First-principles data

According to DFT-HSE06, ScNbMoGa in P4mm has an electronic DOS in a window of about ±0.2 eV centered on the Fermi energy of 0.518 states/eV per atom and a ⟨vF⟩ of 4.117 10⁵ m/s.
At the r²SCAN0 level, SeOF2 in Pca21 (P = 4 GPa) shows a theoretical band gap of 6.09 eV.
According to DFT (LDA), ordered In0.75Ga0.25Se0.25S0.75 in Pm has a reciprocal of the direction-averaged inverse hole effective mass of 0.591 m₀.
According to r²SCAN+D3(BJ), NaRhF6 in R-3 (-1.6% (0001) biaxial strain) has an electronic DOS in a window of about ±0.2 eV centered on the Fermi energy of 0.675 states/eV per atom, a DOS spin polarization near EF of -100 %, a largest single-site spin moment (m_max) of 1.096 μ_B, a strain energy of 0.482 meV atom⁻¹ and a mean in-plane stress (negative in compression) of -0.461 GPa.
At the r²SCAN+rVV10 level, ZrHf2S2Se4 in P-3m1 shows a crystallographic density Dx of 6.265 g/cc, an average nearest-neighbor distance of 2.620 angstrom, a lattice parameter a of 3.723 angstrom, a lattice constant c of 18.29 angstrom and an average Hf-site bond length (6 nearest neighbors) of 2.613 angstrom.
At the SOGGA level, α-YC2 ((001) plane strained biaxially by +2%, remaining dimensions unchanged) shows a min. optical phonon freq. at Γ (imag. as negative) of 313.1 cm^-1.
According to PET-MAD-S 1.6 (machine-learned potential), ordered Ga1.5Al1.5PBi2 in P3m1 has a compression modulus of 50 GPa.
According to HSEsol, Sr4SnSi2GeO12 in P1 has a theoretical band gap of 4.44 eV.
According to GAM, ordered In1.5Ga0.5NAs in Cm has a cell volume per atom of 21.5 Å³ per atom.
At the PBEsol on HSE06 bands + spin-orbit coupling level, ordered In0.25Al0.75N in R3m (+3.6% (0001) biaxial strain) shows a mean mobility of electrons over crystal directions at 300 K of 839.2 cm² V⁻¹ s⁻¹, an average in-plane electron mobility at 300 K (strain plane) of 867.5 cm² V⁻¹ s⁻¹, a μe at 300 K (⊥ strained plane) of 782.8 cm² V⁻¹ s⁻¹, a μp at 300 K (isotropic average) of 25.59 cm² V⁻¹ s⁻¹, a hole mobility at 300 K averaged over directions in the strained plane of 38.36 cm² V⁻¹ s⁻¹ and a hole mobility μh normal to the plane of strain at 300 K of 0.064 cm² V⁻¹ s⁻¹.
According to DFT-r2SCAN, Ba2Hg in I4/mmm (remark: without LO-TO splitting) has a top zone-centre optical mode of 84 cm^-1.
At the DFT-PBEsol level, MnTe in P63mc (lattice fixed to that of CdTe) shows a min. optical phonon freq. at Γ (imag. as negative) of 39.18 cm^-1.
At the DFT-HSE06 level, Hf3Si3N8 in R-3m shows a min. optical phonon freq. at Γ (imag. as negative) of 122.3 cm^-1.
According to WC, Cs2Sr2PBi in P4mm has an effective mass of electrons of 0.18 m₀.
According to DFT-PBEsol, Ca2Cu2AsSb in P-6m2 has a cell volume per atom of 21.0 Å³ per atom.
At the DFT-r2SCAN level, Zn2Ge2Bi3As in C2 (on the lattice of Zn2Sn2Bi3As) shows a min. optical phonon freq. at Γ (imag. as negative) of 43.97 cm^-1.
Measurements on unstrained BeO (wurtzite, P63mc) find a band gap of 10.6 eV. At the DFT-HSE06 level, β-BeO (-1.2% (100) biaxial strain) shows a theoretical minimum vertical band gap of 9.244 eV.
At the DFT (LDA) level, ordered AsSeI0.75Br0.25 in Cm (remark: doubtful: it includes the strain energy of another functional's geometry) shows a formation energy of -0.37 eV/atom.
At the PET-OMat-S (machine-learned potential) level, ScGa in Cmcm shows a min. optical phonon freq. at Γ (imag. as negative) of 99.72 cm^-1.
Experimentally, CoPt (P4/mmm) has a = 2.691, c = 3.684 Å (diffraction). Experimentally, CoPt (phase not stated) has a density of 15.7 g/cm³ (X-ray density). At the DFT-r2SCAN level, L10 CoPt in P4/mmm shows a lattice parameter a of 2.674 angstrom, a lattice constant c of 3.730 angstrom, a crystallographic density Dx of 15.81 g/cc and an average nearest-neighbor distance of 2.656 angstrom.
According to DFT-HSE06, AuPO4 in C2/c has a theoretical minimum vertical band gap of 3.525 eV.
At the rMS-RPBEl level, ordered BaMg2Se2.5S0.5 in C2 shows an effective mass of electrons of 0.45 m₀.
At the N12 level, L12 NbCo3 in Pm-3m shows an electronic DOS in a window of about ±0.2 eV centered on the Fermi energy of 1.002 states/eV per atom and a ⟨vF⟩ of 2.594 10⁵ m/s.
According to DFT-HSE06, TaTi2Mo9 in Immm has a formation energy of -0.13 eV/atom.